Computed values

We ran DFT (PBE) on tetragonal Bi3Ga2In in I-4m2 ((001) biaxial strain, ε = +3%) and found that its length of lattice vector a is 4.792 Å, its cell length c is 19.14 Å, its density is 6.658 g/cm^3, its mean distance to the closest neighbouring atom is 2.859 Å, its minimum first-shell coordination distance d_min of In is 2.958 Å and its maximum distance from In to its first-shell neighbors is 2.958 Å.

When rock-salt indium antimonide in Fm-3m is calculated with DFT (PBEsol), the length of lattice vector a is 6.039 Å, the density is 7.136 g/cm^3 and the mean distance to the closest neighbouring atom is 3.019 Å. In experiments on InSb (zincblende, F-43m), the density is 5.7751 g/cm³ (300 K).

We ran DFT (LDA) on trigonal ZnMgSe2 in P3m1 (P3m1 ordered phase, 38% dissimilar pairs) and found that its length of lattice vector a is 4.039 Å, its cell length c is 26.63 Å, its density is 4.373 g/cm^3 and its mean distance to the closest neighbouring atom is 2.453 Å.

We ran DFT (r2SCAN) on orthorhombic Ti2ZrPb3O9 in Cmmm (at 6 GPa) and found that its length of lattice vector a is 5.613 Å, its cell length b is 16.82 Å, its cell length c is 3.992 Å, its density is 8.393 g/cm^3, its mean distance to the closest neighbouring atom is 2.078 Å and its minimum first-shell coordination distance d_min of O is 1.892 Å.

When monoclinic TiZrHf2O8 in Cm is calculated with DFT (PBEsol), the length of lattice vector a is 11.03 Å, the cell length b is 3.938 Å, the cell length c is 7.847 Å, the density is 6.504 g/cm^3, the mean distance to the closest neighbouring atom is 1.999 Å and the lattice angle β of the conventional cell is 110.9 deg.

We ran DFT (r2SCAN) on GeSi9C4 in Cm (+0.5% biaxial strain in the (100) plane) and found that its length of lattice vector a is 15.01 Å, its cell length b is 3.410 Å, its cell length c is 8.499 Å, its density is 3.097 g/cm^3, its mean distance to the closest neighbouring atom is 1.964 Å and its minimum first-shell coordination distance d_min of C is 1.902 Å.

We ran DFT (PBEsol) on tetragonal Co (cobalt) in I4/mmm and found that its length of lattice vector a is 2.847 Å, its cell length c is 2.606 Å, its density is 9.266 g/cm^3, its mean distance to the closest neighbouring atom is 2.398 Å and its minimum nearest-neighbour distance for Co is 2.398 Å. Experimentally, Co (bct (tetragonally distorted bcc), I4/mmm) has a = 2.87, c = 2.792 Å (pseudomorphic strained film on Fe(001), up to 15 A thick, quantitative LEED). Experimentally, Co (hexagonal, P63/mmc) has a density of 8.9 g/cm³ (298 K).

When hexagonal BiTeCl (bismuth tellurochloride) in P63mc is calculated with PBE+D3(BJ), the length of lattice vector a is 4.245 Å, the cell length c is 12.45 Å, the density is 6.358 g/cm^3 and the mean distance to the closest neighbouring atom is 2.990 Å. Experiment gives BiTeCl (P63mc) a = 4.241 Å.

We ran DFT (PBE) on monoclinic ZnCdO2 in Cm (-0.5% [010] uniaxial strain) and found that its length of lattice vector a is 11.38 Å, its cell length b is 3.393 Å, its cell length c is 6.031 Å, its density is 6.069 g/cm^3, its mean distance to the closest neighbouring atom is 2.051 Å and its minimum first-shell coordination distance d_min of O is 1.984 Å.

We ran DFT (LDA) on monoclinic TiZrSiGe in Pm (at 9 GPa) and found that its length of lattice vector a is 5.068 Å, its cell length b is 3.645 Å, its cell length c is 6.616 Å, its density is 6.518 g/cm^3, its mean distance to the closest neighbouring atom is 2.507 Å and its minimum first-shell coordination distance d_min of Si is 2.422 Å.

We ran DFT (PBE) on orthorhombic RbTl5Cl5Br in Pmmm ((001) biaxial strain, ε = -1.6%) and found that its length of lattice vector a is 4.582 Å, its cell length b is 6.530 Å, its cell length c is 14.20 Å, its density is 5.331 g/cm^3, its mean distance to the closest neighbouring atom is 3.256 Å and its minimum first-shell coordination distance d_min of Rb is 3.265 Å.

When hexagonal GeSi2C3 in P63mc ((11-20) biaxial strain, ε = -2.4%) is calculated with DFT (PBE), the length of lattice vector a is 3.099 Å, the cell length c is 15.08 Å, the density is 4.293 g/cm^3, the mean distance to the closest neighbouring atom is 1.873 Å, the minimum first-shell coordination distance d_min of Si is 1.850 Å and the maximum distance from Si to its first-shell neighbors is 1.906 Å.

We ran rev-vdW-DF2 on SnGeSe2 in Cmc21 (+2.4% biaxial strain in the (100) plane) and found that its length of lattice vector a is 5.845 Å, its cell length b is 6.037 Å, its cell length c is 12.18 Å, its density is 5.400 g/cm^3, its mean distance to the closest neighbouring atom is 2.683 Å and its minimum first-shell coordination distance d_min of Se is 2.608 Å.

We ran DFT (PBEsol) on cubic SnNiCuAg in F-43m and found that its length of lattice vector a is 6.204 Å, its density is 9.705 g/cm^3 and its mean distance to the closest neighbouring atom is 2.686 Å.

We ran DFT (PBEsol) on SiO2 in Cc (at 2 GPa) and found that its length of lattice vector a is 5.008 Å, its cell length b is 8.322 Å, its cell length c is 8.084 Å, its density is 2.374 g/cm^3, its mean distance to the closest neighbouring atom is 1.613 Å and its minimum first-shell coordination distance d_min of O is 1.606 Å. Measurements on SiO2 (Cc) find a = 18.54, b = 4.99, c = 23.83 Å (X-ray diffraction, on the paper's own axes). Measurements on SiO2 (low tridymite (monoclinic), Cc) at ambient pressure find a density of 2.26 g/cm³.

We ran DFT (r2SCAN) on orthorhombic ruthenium diboride (+2% [001] uniaxial strain) and found that its length of lattice vector a is 2.861 Å, its cell length b is 4.623 Å, its cell length c is 4.117 Å, its density is 7.484 g/cm^3, its mean distance to the closest neighbouring atom is 1.930 Å and its minimum first-shell coordination distance d_min of Ru is 2.179 Å. Experiment gives RuB2 (Pmmn) a = 2.866 Å (powder XRD, on the paper's own axes). Experiment gives unstrained RuB2 (Pmmn) a density of 7.567 g/cm³ (X-ray).